We ran SCAN+rVV10 on a Ta-for-Cd substitution in stannite Cu2CdGeSe4 (site fraction 1/4) (remark: doubtful: it includes the strain energy of another functional's geometry) and found that its energy of substitution is 1.49 eV.
When a Hg-for-Al substitution (4-fold site) in Al4Hf2NbC6 (R-3m) (site fraction 1/16) is calculated with r2SCAN, the density of states N(E) averaged over approximately EF ± 0.4 eV is 0.197 states/eV per atom.
When CaVGe3(10-10) (P63/mmc) (slab thickness = 5.3 Å) is calculated with HSE06, the calculated electronic band gap is 0.00 eV.
When a Hf-for-Zr substitution (9-fold site) in Zr2Ni2Si3 (P21/m) (site fraction 1/8) is calculated with r2SCAN, the energy of substitution is 0.43 eV.
When a neutral H interstitial in Ba2In2O5 (Pmm2) (36-atom cell) is calculated with r2SCAN+rVV10, the calculated largest Eg near the Fermi energy is 0.336 eV and the calculated ε(lowest unoccupied) − ε(highest occupied) is 0.053 eV. In experiments on Ba2In2O5 (Ima2), the optical gap is 2.94 eV (at an unstated temperature, by diffuse reflectance spectroscopy, on a polycrystal).
We ran HSE06 on PdCuAsO(1 0 0) (P4/nmm) (slab thickness = 3.9 Å) (remark: doubtful) and found that its density of states N(E) averaged over approximately EF ± 0.2 eV is 0.104 states/eV per atom.
When Ti3Co2Si3 (Cmcm) is calculated with r2SCAN, the crystallographic density Dx is 5.349 g/cc, the ⟨dNN⟩ is 2.353 Å, the a is 3.666 Å, the unit-cell parameter b is 9.624 Å, the unit-cell parameter c is 12.17 Å and the mean nearest-neighbour (NN) distance of titanium for a coordination number of 15 is 2.885 Å.
When Zr2Ti2PdAu (I-4m2) is calculated with rMS-RPBEl, the volume per atom is 18.7 Å3/atom.
When a Mg-for-In substitution in ZrZnInAl (Pmmm) (site fraction 1/8) is calculated with r2SCAN, the density of states N(E) averaged over approximately EF ± 0.4 eV is 0.261 states/eV per atom.
We ran PBEsol on Pd5Se4(0 0 1) (P21/c) (slab thickness = 10.8 Å) and found that its ⟨dNN⟩ is 2.417 Å, its vertical distance between the film's topmost and bottommost nuclei is 8.812 Å and its shortest nearest-neighbor distance is 2.394 Å.
We ran r2SCAN on Lu substituting for Y (site 2 of 4) in Y4CuSn8 (Pmm2) (1 in 8) and found that its a is 4.318 Å, its unit-cell parameter b is 4.389 Å, its unit-cell parameter c is 17.25 Å, its average distance from the impurity site to the 10 nearest atoms is 3.215 Å and its relative change in volume per atom is -0.586 %.
We ran r2SCAN on Y3Cu2In3(10-10) (P-62m) (slab thickness = 6.5 Å) and found that its calculated electronic band gap is 0.00 eV.